Calculated properties

OsBi6O12 (R-3) / r²SCAN+D3(BJ) / DOS within ~0.4 eV of EF 0.318 states/eV per atom
CrPt2Ga (P4/mmm, no. 123) / HSE06 / DOS within ~0.4 eV of EF 0.218 states/eV per atom / largest on-site spin moment 3.798 μ_B
LaCr7O12 (Im-3) / r2SCAN / DOS within ~0.4 eV of EF 0.346 states/eV per atom / spin polarization around the Fermi energy 100 % / largest on-site spin moment 3.098 μ_B
ScRhPb (Pnma, no. 62) / rVV10 / DOS within ~0.4 eV of EF 0.569 states/eV per atom
BaSrRu2O6 (P6_3/mmc, no. 194), under 4 GPa / r2SCAN / DOS within ~0.4 eV of EF 0.564 states/eV per atom
Fe3Pt2Pd (P4/mmm, no. 123), magnetic configuration: parallel / LDA / DOS within ~0.4 eV of EF 0.795 states/eV per atom / spin polarization around the Fermi energy -34.22 % / largest on-site spin moment 2.816 μ_B
W2S2TeSe (Imm2, no. 44) / LDA / DOS within ~0.4 eV of EF 0.504 states/eV per atom
In6O (R-3m, no. 166) / v2-sregTM / DOS within ~0.4 eV of EF 0.331 states/eV per atom
tetragonal ZnV2O4, under 2 GPa / BEEF-vdW / DOS within ~0.4 eV of EF 0.582 states/eV per atom / largest on-site spin moment 1.611 μ_B [measured: ZnV2O4 (I41/amd) at ambient pressure: ordered moment 0.65 μB (for V, 1.8 K, neutron powder diffraction)]
SbGaN2 (P-3m1, no. 164) / LDA / DOS within ~0.4 eV of EF 0.174 states/eV per atom
Mo2V2STe7 (P3m1, no. 156) / rev-vdW-DF2 / DOS within ~0.4 eV of EF 0.478 states/eV per atom / spin polarization around the Fermi energy -10.67 % / largest on-site spin moment 0.810 μ_B
NbAl2Co (I4/mmm, no. 139), antiferromagnetic order between adjacent (001) planes / rMS-RPBEl / DOS within ~0.4 eV of EF 0.802 states/eV per atom / largest on-site spin moment 1.702 μ_B
Mg2ScNi9 (R-3m, no. 166), biaxially strained by +2% in the (0001) plane / r2SCAN / DOS within ~0.4 eV of EF 0.909 states/eV per atom / spin polarization around the Fermi energy -40.69 % / largest on-site spin moment 0.400 μ_B / E(ε) − E(0) 8.897 meV/atom / direction-averaged in-plane stress σip (positive for tension) 5.561 GPa
ZrNbMo2Cr4C4 (I4mm, no. 107), under 7.5 GPa / MS1 / DOS within ~0.4 eV of EF 0.573 states/eV per atom
CrAu3 (P6_3/mmc, no. 194), up-down-up-down spin configuration / rMS-RPBEl / DOS within ~0.4 eV of EF 0.508 states/eV per atom / largest on-site spin moment 3.816 μ_B / relative energy (ferromagnetic start = 0) -10.11 meV per Cr atom
C16H8F2N2Se2 (P2_1/c, no. 14) / optB88-vdW / DOS within ~0.4 eV of EF 0.089 states/eV per atom
Ir2CoCuAl2 (P4mm, no. 99) / PBEsol / DOS within ~0.4 eV of EF 0.751 states/eV per atom / spin polarization around the Fermi energy -8.84 % / largest on-site spin moment 0.438 μ_B
YPtSiGe (C2/m, no. 12) / r2SCAN / DOS within ~0.4 eV of EF 0.293 states/eV per atom
ZrMoSi (Pnma, no. 62) / AM05 / DOS within ~0.4 eV of EF 0.485 states/eV per atom
TiCo6Al6 (Immm, no. 71), biaxially strained by -2% in the (001) plane / PBEsol / DOS within ~0.4 eV of EF 1.087 states/eV per atom / spin polarization around the Fermi energy -23.31 % / largest on-site spin moment 0.391 μ_B / E(ε) − E(0) 9.171 meV/atom / direction-averaged in-plane stress σip (positive for tension) -6.442 GPa
NbCo5 (Cmmm, no. 65), antiferromagnetic order between adjacent (100) planes / PBEsol+SOC / DOS within ~0.4 eV of EF 1.611 states/eV per atom / largest on-site spin moment 0.006 μ_B / energy relative to the ferromagnetically initialized state 39.15 meV per Co atom
V2Ti3Si4 (P21/c), +0.75% biaxial strain in the (001) plane / PBEsol / DOS within ~0.4 eV of EF 0.538 states/eV per atom / E(ε) − E(0) 1.798 meV/atom / direction-averaged in-plane stress σip (positive for tension) 2.692 GPa
SnTe2 (Pa-3, no. 205), biaxially strained by +3% in the (111) plane / PBEsol (remark: doubtful) / DOS within ~0.4 eV of EF 0.528 states/eV per atom
Rh2Pt4In7Sn (Pm, no. 6) / r2SCAN / DOS within ~0.4 eV of EF 0.466 states/eV per atom
NbTeSe (P-3m1, no. 164) / r2SCAN / DOS within ~0.4 eV of EF 0.573 states/eV per atom
TiNb3S8 (P-3m1, no. 164), biaxially strained by -2% in the (0001) plane / optB88-vdW / DOS within ~0.4 eV of EF 0.479 states/eV per atom
InCuSe (R-3m, no. 166) / r2SCAN (remark: doubtful: the k-mesh, or the interpolation on it, may be too coarse) / DOS within ~0.4 eV of EF 0.372 states/eV per atom
Sc6As4TeS (C2/m, no. 12), uniaxially strained by +2% along [001] / r2SCAN / DOS within ~0.4 eV of EF 0.353 states/eV per atom / E(ε) − E(0) 3.548 meV/atom / uniaxial stress (tension positive) 2.715 GPa
V2MoO8 (C2/m, no. 12), under 8 GPa / SOGGA / DOS within ~0.4 eV of EF 0.152 states/eV per atom
Ta2RuPt (Cmmm, no. 65) / r2SCAN / DOS within ~0.4 eV of EF 0.545 states/eV per atom
Ba2SrY3Ag3Sn3 (Imm2), +2% biaxial strain in the (100) plane, other dimensions held / PBEsol / DOS within ~0.4 eV of EF 0.594 states/eV per atom / E(ε) − E(0) 6.856 meV/atom / direction-averaged in-plane stress σip (positive for tension) 1.896 GPa
InGaAlTe4 (P-421m), P-4 order with 33% unlike pairs / vdW-DF2 / DOS within ~0.4 eV of EF 0.276 states/eV per atom